Calculated properties

r²SCAN predicts that a neutral Zn-on-Y antisite defect in ZnCo3Y2Ge4 in P-4m2, tetragonal (calculated in a cell of 30 atoms) has a density of states within about 0.4 eV of the Fermi level of 0.547 states/eV per atom, a spin polarisation near the Fermi level of -10.22 %, a net spin moment of the cell of 4.403 μB and a largest spin moment on one atom of 1.644 μB. r2SCAN+rVV10 predicts that Co replacing Ni in Al3Cu2NiIr2 in Cmm2, orthorhombic (site fraction 1/4) (remark: doubtful: it includes the strain energy of another functional's geometry) has a substitution energy of 0.2 eV. rVV10 gives the (101) surface plane of Co2La2Mg in P4/mbm, tetragonal (8.7 Å thick) a density of states within about 0.2 eV of the Fermi level of 0.875 states/eV per atom. r²SCAN gives the (110) surface plane of AlNiCoTa in F-43m, cubic (8.3 Å thick) a work function of 4.5 eV. MACE-MPA-0 (machine-learned potential) gives SrAs2Se4 in P1 an elastic Debye temperature of 131.2 K. HSE12 gives C replacing N (site 3 of 3) in AlB3N3As in Pm, monoclinic (site fraction 1/12) a density of states within about 0.4 eV of the Fermi level of 0.078 states/eV per atom. r²SCAN predicts that Ti replacing Hf in V2TaHfGe2 in P4mm, tetragonal (site fraction 1/4) has a substitution energy of 0.2 eV. r²SCAN predicts that the (11-20) surface plane of GaSrSi in P-6m2, hexagonal (4.2 Å thick) has a work function of 3.4 eV. HSEsol predicts that IrCs4O4 in C2/m, monoclinic (remark: doubtful: the run may have ended in a false, metastable or unconverged electronic or spin state) has a computed band gap of 1.4 eV. PBEsol predicts that Gd substituting for Cd in CdSe in Fm-3m (1 in 16) has a density of states within about 0.4 eV of the Fermi level of 0.163 states/eV per atom, a spin polarisation near the Fermi level of -59.09 %, a net spin moment of the cell of 7.007 μB and a largest spin moment on one atom of 6.866 μB. PBEsol predicts that PdPt4FeP in P4/mmm, tetragonal (remark: not the ground state) has a density of states within about 0.4 eV of the Fermi level of 0.629 states/eV per atom, a spin polarisation near the Fermi level of -53.55 % and a largest spin moment on one atom of 3.380 μB. optPBE-vdW gives Ta substituting for Zr in Hf3Zr2CN4 in I4/mmm (1 in 10) (remark: doubtful) a density of states within about 0.4 eV of the Fermi level of 0.277 states/eV per atom. r²SCAN gives Fe3Cr5Mn3Si5 in R3m, rhombohedral (remark: doubtful) a formation energy of -0.2 eV per atom. PBEsol predicts that SnS in I4/m, tetragonal has a volume of 29 Å³ per atom. Measurements on SnS (Pnma) find a volume of 24.19 Å³/atom (diffraction). r²SCAN predicts that a neutral Cu vacancy defect in CuNiRu2 in P2/m, monoclinic (calculated in a cell of 32 atoms) has a density of states within about 0.4 eV of the Fermi level of 1.248 states/eV per atom. r2SCAN+rVV10 gives a neutral Al vacancy defect (next to 4 Cu and 4 Ni) in Al4CuNi3 in Pmmm, orthorhombic (calculated in a cell of 32 atoms) a density of states within about 0.4 eV of the Fermi level of 0.363 states/eV per atom. HSE06 gives MnPbAg2Cl6 in R-3, rhombohedral an elastic constant C44 of 8.82 GPa, a largest spin moment on one atom of 4.634 μB, a Poisson's ratio (Hill average) of 0.385, a longitudinal speed of sound in a polycrystal of 3.176 km/s, a transverse speed of sound in a polycrystal of 1.373 km/s and an elastic Debye temperature of 154.6 K. PBEsol predicts that the (100) surface of Ta4Cr in I4/m (3.6 Å film) has a surface energy of 2.9 J/m². r2SCAN+rVV10 predicts that Na substituting for Nb (5-fold site) in gamma-Nb4N3 in I4/mmm (1 in 20) has a substitution energy of 1.4 eV. r²SCAN predicts that the (10-10) surface of CdHgS2 in R-3m (5.9 Å film) has a mean distance to the nearest neighbour of 2.394 Å, a distance between the film's outermost nuclei of 9.448 Å and a shortest distance between two atoms of 2.316 Å. PBEsol+DMFT predicts that Fe replacing Bi in Bi2O2Se in I4/mmm, tetragonal (site fraction 1/10) has a largest lasting moment of a d shell in the paramagnet of 4.750 μB and a largest instantaneous moment of a d shell of 4.774 μB. rMS-RPBEl predicts that Rh replacing vanadium in A15 AuV3 in Pm-3n, cubic (site fraction 1/24) has a density of states within about 0.4 eV of the Fermi level of 1.283 states/eV per atom. LDA gives the (010) surface plane of HgRbF2Br in P21/m, monoclinic (9.7 Å thick) an ionization potential of 6.5 eV. MACE-MPA-0 (machine-learned potential) gives Zn5RhY6 in Cmmm, orthorhombic a formation energy of -0.5 eV per atom. HSE06 gives the (11-20) surface plane of IrRu3 in P-6m2, hexagonal (8.1 Å thick) (remark: doubtful: it includes the strain energy of another functional's geometry) a surface energy of 3.8 J/m². r²SCAN predicts that the (10-10) surface plane of Au2Nb in P6/mmm, hexagonal (4.0 Å thick) has a surface energy of 1.8 J/m². PBE0-1/3 predicts that a neutral Ag vacancy defect in AgPt2Se4 in P2/m, monoclinic (calculated in a cell of 28 atoms) (remark: doubtful) has a net spin moment of the cell of 0.000 μB and a largest spin moment on one atom of 0.000 μB. HSE06 predicts that ZrFe2Zn20 in Fd-3m has a volume of 15 Å³ per atom. HSE06 gives SrMg2P2 in P-3m1 a computed band gap of 2.1 eV. r²SCAN predicts that V2O5 in C2/m, monoclinic has a lattice constant a of 11.46 Å, a lattice constant b of 3.545 Å and a lattice constant c of 4.395 Å. mBEEF gives La4PtSeS2 in P2/m a density of states within about 0.4 eV of the Fermi level of 0.698 states/eV per atom. HSE06 gives PdF3 in P321, trigonal a computed band gap of 0.0 eV.